DFT results

Formula & Symmetry & System & Theory & Remark & Result & experiment \\
\hline
BiAuCa & #194 & - & BEEF-vdW & - & volume 29.0 Å³/atom & BiAuCa (F-43m): volume = 26.80 Å³/atom (diffraction) \\
Ba4Ga6O12S & I-43m & on the lattice of Sr4Ga6O12S & HSE06 & - & calculated band gap 3.71 eV & - \\
plutonium trichloride & #194 & - & r2SCAN & doubtful: the cell is unstable against strain in DFT & elastic constant C11 34.35 GPa; elastic constant C12 102.8 GPa; elastic constant C13 33.81 GPa; elastic constant C33 145.6 GPa; elastic constant C44 11.74 GPa & - \\
Cu2Ta3 & #139 & - & LDA+SOC & - & density of states within about 0.2 eV of the Fermi level 0.629 states/eV per atom & - \\
BiBaK & #189 & - & PBEsol & - & elastic constant C33 40.98 GPa; elastic constant C44 13.93 GPa; Poisson's ratio (Hill average) 0.260; longitudinal speed of sound in a polycrystal 2.732 km/s; transverse speed of sound in a polycrystal 1.557 km/s; elastic Debye temperature 148.9 K & - \\
Ir4Ta4CaBa3 & #107 & - & PET-MAD-S 1.6 (machine-learned potential) & without LO-TO splitting & top optical phonon 222 cm-1 & - \\
BiY2O2 & #139 & at p = 5 GPa & r2SCAN & - & density of states within about 0.2 eV of the Fermi level 0.114 states/eV per atom & - \\
Hf2PbBaO6 & #225 & - & r2SCAN+rVV10 & - & energy of formation -3.25 eV/atom & - \\
PtCo2SiGe & #38 & at p = 6 GPa & LDA & - & density of states within about 0.4 eV of the Fermi level 0.949 states/eV per atom; largest spin moment on one atom 0.004 μB & - \\
Ag5Ca4Sr & #123 & - & HSE06 & doubtful: it includes the strain energy of another functional's geometry & energy of formation -0.25 eV/atom & - \\
Zn4Pd3CuBa2 & #21 & uniaxially strained by -1% along [100] & HSE06 & - & volume 21.5 Å³/atom & - \\
lutetium fluoride & #176 & - & r2SCAN & - & elastic constant C33 197.1 GPa; elastic constant C44 60.45 GPa; Poisson's ratio (Hill average) 0.282; longitudinal speed of sound in a polycrystal 4.333 km/s; transverse speed of sound in a polycrystal 2.387 km/s; elastic Debye temperature 340.4 K & - \\
InTaNi2 & P4/mmm & - & HSE06 & - & volume 15.0 Å³/atom & - \\
NiTi & P-3 & +1.12% shear strain between [0001] and [1-100] & r2SCAN & - & density of states within about 0.4 eV of the Fermi level 1.079 states/eV per atom; energy relative to the unstrained cell 0.233 meV/atom; shear stress 0.507 GPa & - \\
Zn2PbO3 & #71 & - & r2SCAN & - & volume 12.6 Å³/atom & - \\
Al4Pt3Ru & #123 & - & PBEsol & - & density of states within about 0.2 eV of the Fermi level 0.271 states/eV per atom; shear modulus (Hill average) 77.91 GPa; Young's modulus (Hill average) 208.0 GPa; elastic constant C11 314.0 GPa; elastic constant C12 138.0 GPa; elastic constant C13 185.5 GPa & - \\